Simulation summary

[revPBE] AgCl, (001)-cut slab, ~11 Å thick, outermost Ag replaced by Li: calculated bandgap energy = 1.85 eV
[DFT-HSE06] monoclinic Sc3In2GaN6(010) surface (C2/m), thickness t = 9.6 Å: calculated bandgap energy = 1.64 eV
[DFT-PBEsol] orthorhombic AuGa (Pnma): calculated bandgap energy = 0.00 eV; vs experimental value: band gap 0 eV (a metal, no gap)
[DFT-HSE06] rhombohedral ScZnGaO4 (R3m): calculated bandgap energy = 3.44 eV
[HSE03] monoclinic Sn3Si2GeO12 (P2): calculated bandgap energy = 3.36 eV
[PBE0@PBE] monoclinic GaBAl4N6 (Cm): calculated bandgap energy = 5.74 eV
[DFT-PBEsol] orthorhombic LaMg4 (Fmmm): calculated bandgap energy = 0.00 eV
[DFT-HSE06] In4AlP3Sb2 (Cm), (010) surface, 8.5 Å film: calculated bandgap energy = 1.68 eV
[HSE06@PBE] zinc-blende ZnS(110) surface, thickness t = 13.3 Å: calculated bandgap energy = 3.56 eV; vs experimental value: bulk ZnS (zincblende, F-43m): band gap 3.8 eV (direct)
[DFT (LDA)] trigonal HfOTe (P3m1): calculated bandgap energy = 0.00 eV
[AM05] tetragonal WNi (P4/mmm): calculated bandgap energy = 0.00 eV
[PBE+D3(BJ)] monoclinic Li3Al2GaS6 (C2): calculated bandgap energy = 1.98 eV